DFT results

Calculations on copper (Cu) with DFT (PBE) yield a crystallographic density D_x of 8.860 g/cm3, an average distance from each atom to its closest neighbor of 2.563 Å, a lattice constant a of 3.625 Å and an average distance from the Cu site to its 12 nearest neighbors of 2.563 Å. Experiment gives Cu (Fm-3m) a density of 8.92 g/cm³ (annealed) and a = 3.615 Å (fcc, precise measurement). With PET-MAD-S 1.6 (machine-learned potential), we obtain for ordered ZnS0.25Se0.375Te0.375 [Pm, No. 6] a formation energy from the elements of -0.76 eV/atom. With SevenNet-l3i5 (machine-learned potential), we obtain for ordered GaP0.5As0.5 [Pm, No. 6] (Pm order with 44% unlike pairs) a formation energy from the elements of -0.38 eV/atom. With PET-OMat-S (machine-learned potential), we obtain for Hg2SSe [R3m] a formation energy from the elements of -0.15 eV/atom. Calculations on CaF2-type nickel disilicide (+2% biaxial strain in the (111) plane) with DFT (PBE) yield a mean atomic volume of 13.8 Å³ per atom. In experiments on unstrained NiSi2 (Fm-3m), the volume is 13.17 Å³/atom (diffraction). With RPBE, we obtain for GePbCSn [P3m1, No. 156] (-1.5% biaxial strain in the (0001) plane) (remark: doubtful) a density of electronic states g(E) within roughly 0.2 eV on either side of the Fermi level of 0.293 states/eV per atom and an average Fermi velocity of 3.519 10⁵ m/s. Calculations on GeSi5 [P3m1, No. 156] (+2.25% biaxial strain in the (0001) plane, other dimensions held) with MS2 yield an energy difference ΔE with respect to the unstrained lattice of 15.37 meV/atom and a ⟨σ_∥⟩ (tension positive) of 5.096 GPa. With PET-MAD-S 1.6 (machine-learned potential), we obtain for ordered In1.5Ga0.5O3 [R3, No. 146] a mean atomic volume of 11.9 Å³ per atom. With DFT-LDA, we obtain for a 2D form of ZrTiSeS3O2 (+4% biaxial strain in its plane) a harmonic average of the effective mass of holes over crystal directions of 0.401 mₑ. With PET-OMAD-S (machine-learned potential), we obtain for NbSiC2 [R3m] a bulk modulus K of 196 GPa. Calculations on SrZrPt4 [F-43m, No. 216] with PET-OMat-S (machine-learned potential) (remark: without LO-TO splitting) yield an ω_max(Γ) of 222 cm^-1. With PET-MAD-S 1.6+D3(BJ) (machine-learned potential), we obtain for a 2D form of ZrSnS4 (+3% uniaxial strain in its plane, at right angles to a shortest lattice vector, other dimensions held) a lowest optical phonon frequency at Γ (imaginary shown as negative) of 55.32 cm^-1. With MACE-MPA-0 (machine-learned potential), we obtain for Cd2Bi [P-6m2, No. 187] an energy difference ΔE with respect to the P6/mmm phase of -0.69 meV/atom. With r2SCAN meta-GGA, we obtain for Ti2WSi2Ge4 [C2] (+0.8% uniaxial strain along [010]) a density of electronic states g(E) within roughly 0.2 eV on either side of the Fermi level of 0.283 states/eV per atom, an energy difference ΔE with respect to the unstrained lattice of 0.799 meV/atom and an axial stress under uniaxial loading (tensile positive) of 2.232 GPa. With MACE-MPA-0 (machine-learned potential), we obtain for ordered NiP0.5As0.5 [Amm2, No. 38] (Amm2 order with 39% unlike pairs) a formation energy from the elements of -0.34 eV/atom. Calculations on Al2NP [P-6m2, No. 187] with DFT-LDA yield a lowest optical phonon frequency at Γ (imaginary shown as negative) of -288.1 cm^-1.